AuCuSn8 in C222, +1% [010] uniaxial strain, lateral dimensions fixed; PBE; calculated band gap: 0.00 eV
In5P2As3 in Imm2, +1.5% biaxial strain in the (010) plane, other dimensions held; r2SCAN+rVV10; calculated band gap: 0.21 eV [expt.: In5P2As3 (alloy, F-43m): band gap = 0.79 eV (film, 77 K, photoluminescence)]
ordered In0.5Al0.5N in R-3m; GW (G0W0@PBE); calculated band gap: 2.59 eV [expt.: In0.5Al0.5N (alloy, wurtzite, P63mc): optical gap = 2.56 eV (film, sputtered on sapphire, degenerate n-type 10^20-10^21 cm-3, Burstein-Moss shifted)]
wurtzite GaAs in P63mc, +1.5% equibiaxial strain in (0001), other strain components zero; mBJ; calculated band gap: 1.28 eV [expt.: GaAs (phase not stated): band gap = 1.42 eV (approximate, undoped)]
ZnO; B3LYP; calculated band gap: 2.88 eV [expt.: band gap = 3.2 eV (300 K)]
GeSi2 in P3m1; PBE0; calculated band gap: 1.74 eV
InGa2P2As in P3m1, 6 GPa; GW (G0W0@PBE); calculated band gap: 1.04 eV
Ta2NbAsO10 in Amm2; PBE; calculated band gap: 3.10 eV
Ba4As3 in I-43d, -1.5% uniaxial strain along [001]; PBE+D4; calculated band gap: 0.00 eV
WMoSe3Te in P3m1, -2.25% uniaxial strain along [11-20]; PBEsol; calculated band gap: 0.74 eV
Ca2OTe in R-3m; HSE06@PBE; calculated band gap: 1.31 eV
beta-BiI, (100) biaxial strain, ε = -0.5%; optB88-vdW; calculated band gap: 0.61 eV [expt.: BiI (C2/m): band gap = 0.14 eV (ARPES on cleaved)]